Formula & Space group & System & Method & Remark & Result & experimental value \\
\hline
CaRh3GaGe & P-6m2 & Cu substituting for Ga, 1 in 6 & r2SCAN meta-GGA & - & cell length a 5.632 Å; length of lattice vector c 3.717 Å; doped-site bond distance d$_{avg}$, averaged over the 6 nearest neighbours 2.490 Å; ΔV/V (per-atom volumes) -0.396 % & - \\
CaScCuSe$_3$ & Cmcm & Pt-for-Cu substitution, 1 in 6 & r2SCAN meta-GGA & - & cell length a 3.877 Å; lattice parameter b 13.14 Å; length of lattice vector c 10.18 Å; doped-site bond distance d$_{avg}$, averaged over the 4 nearest neighbours 2.537 Å; ΔV/V (per-atom volumes) 0.220 % & - \\
NaAuSe2 & P21/c & - & r2SCAN meta-GGA & - & cell length a 7.007 Å; lattice parameter b 8.466 Å; length of lattice vector c 6.780 Å & a = 6.991, c = 6.724 Å (single crystal, 296 K, single-crystal X-ray diffraction, on the paper's own axes) \\
NaSrTa$_2$O$_6$ & Cmmm & - & r2SCAN meta-GGA & - & cell length a 7.924 Å; lattice parameter b 7.938 Å; length of lattice vector c 4.007 Å & - \\
InSiTe$_3$ & P-31m & Rh-for-In substitution, 1 in 6 & r²SCAN+rVV10 & - & cell length a 7.021 Å; length of lattice vector c 7.175 Å; doped-site bond distance d$_{avg}$, averaged over the 6 nearest neighbours 2.725 Å; ΔV/V (per-atom volumes) -1.916 % & - \\
Y$_4$RhNi$_3$ & Pmm2 & - & r2SCAN meta-GGA & - & cell length a 3.834 Å; lattice parameter b 4.067 Å; length of lattice vector c 10.47 Å & - \\
Cu$_3$NbS$_3$Se & R3m & As-for-Se substitution, 1 in 4 & r2SCAN meta-GGA & - & cell length a 7.880 Å; length of lattice vector c 9.431 Å; doped-site bond distance d$_{avg}$, averaged over the 4 nearest neighbours 2.449 Å; ΔV/V (per-atom volumes) 0.110 % & - \\
TaHf$_2$S$_4$Se$_2$ & Cm & - & r²SCAN+D3(BJ) & - & cell length a 18.21 Å; lattice parameter b 3.487 Å; length of lattice vector c 6.607 Å; density ρ 6.855 g/cm^3; avg. NN distance r$_{NN}$ 2.530 Å; angle between the a and c axes of the conventional cell 107.9 deg & - \\
TiIn$_7$As$_5$Sb$_3$ & Cm & middle pair & r2SCAN meta-GGA & - & cell length a 12.45 Å; lattice parameter b 8.830 Å; length of lattice vector c 18.79 Å; shortest Ti–Ti distance 4.754 Å & - \\
Ir$_8$Co & I4/mmm & - & DFT (PBEsol) & - & cell length a 8.049 Å; length of lattice vector c 3.795 Å; density ρ 21.57 g/cm^3; avg. NN distance r$_{NN}$ 2.667 Å; minimum nearest-neighbour distance 2.663 Å & - \\
MoAl5 & R-3c & Si substituting for Al (next to 9 Al and 3 Mo), 1 in 40 & r2SCAN meta-GGA & - & cell length a 4.893 Å; length of lattice vector c 26.21 Å; doped-site bond distance d$_{avg}$, averaged over the 12 nearest neighbours 2.759 Å; ΔV/V (per-atom volumes) -0.412 % & - \\
HfPtGa$_6$ & R-3m & Ta-for-Hf substitution, 12.5% Ta & r2SCAN meta-GGA & - & cell length a 8.642 Å; length of lattice vector c 6.757 Å; doped-site bond distance d$_{avg}$, averaged over the 6 nearest neighbours 2.701 Å; ΔV/V (per-atom volumes) -0.523 % & - \\
MnPtCu$_2$ & P4/mmm & - & r2SCAN meta-GGA & - & cell length a 3.762 Å; length of lattice vector c 3.749 Å & - \\
MgSnIn$_4$S$_8$ & R3m & Pb-for-In substitution (6-fold site), 1 in 8 & r2SCAN meta-GGA & - & cell length a 7.848 Å; length of lattice vector c 18.93 Å; doped-site bond distance d$_{avg}$, averaged over the 6 nearest neighbours 2.864 Å; ΔV/V (per-atom volumes) 1.210 % & - \\
EuPtGe & P2$_1$3 & Sr-for-Eu substitution, 1 in 8 & DFT (PBEsol) & - & cell length a 6.481 Å; doped-site bond distance d$_{avg}$, averaged over the 20 nearest neighbours 3.642 Å; ΔV/V (per-atom volumes) 0.704 % & - \\
TiPdZn2 & F-43m & - & r2SCAN meta-GGA & - & cell length a 6.142 Å & - \\
Nb$_3$Si$_2$ & P4/mbm & Ag-for-Si substitution, 1 in 12 & r2SCAN meta-GGA & - & cell length a 6.770 Å; length of lattice vector c 3.505 Å; doped-site bond distance d$_{avg}$, averaged over the 9 nearest neighbours 2.714 Å; ΔV/V (per-atom volumes) 1.167 % & - \\
FrCuF$_3$ & I4/mcm & Ga-for-Cu substitution, 1 in 6 & r2SCAN meta-GGA & - & cell length a 6.617 Å; length of lattice vector c 7.933 Å; doped-site bond distance d$_{avg}$, averaged over the 4 nearest neighbours 1.898 Å; ΔV/V (per-atom volumes) 0.226 % & - \\
Ru4IrCo5 & P3m1 & - & DFT (PBEsol) & - & cell length a 2.629 Å; length of lattice vector c 20.32 Å & - \\
Sr2Bi2O2S3 & C2/m & Cl substituting for S (10-fold site), 1 in 9 & r2SCAN meta-GGA & - & cell length a 13.11 Å; lattice parameter b 4.031 Å; length of lattice vector c 9.465 Å; doped-site bond distance d$_{avg}$, averaged over the 10 nearest neighbours 3.275 Å; ΔV/V (per-atom volumes) 1.390 % & - \\
Ba$_2$La$_4$As$_3$N$_2$ & I4/mmm & - & r2SCAN meta-GGA & - & cell length a 4.917 Å; length of lattice vector c 25.84 Å; density ρ 5.757 g/cm^3; avg. NN distance r$_{NN}$ 2.734 Å; minimum nearest-neighbour distance 2.488 Å & - \\
Mn$_7$PdN$_2$ & P4/mmm & O-for-N substitution, 1 in 8 & DFT (PBEsol) & doubtful & cell length a 3.700 Å; length of lattice vector c 7.686 Å; doped-site bond distance d$_{avg}$, averaged over the 6 nearest neighbours 1.910 Å; ΔV/V (per-atom volumes) 0.266 % & - \\
orthorhombic CaMoO$_3$ & - & - & r2SCAN meta-GGA & - & cell length a 5.584 Å; lattice parameter b 7.753 Å; length of lattice vector c 5.421 Å & a = 5.582, b = 7.78, c = 5.451 Å (diffraction, on the paper's own axes) \\
Cu2CdSnTe4 & I-42m & Se substituting for Cd, 1 in 4 & r2SCAN meta-GGA & - & cell length a 6.276 Å; length of lattice vector c 12.36 Å; doped-site bond distance d$_{avg}$, averaged over the 4 nearest neighbours 3.008 Å; ΔV/V (per-atom volumes) 0.556 % & - \\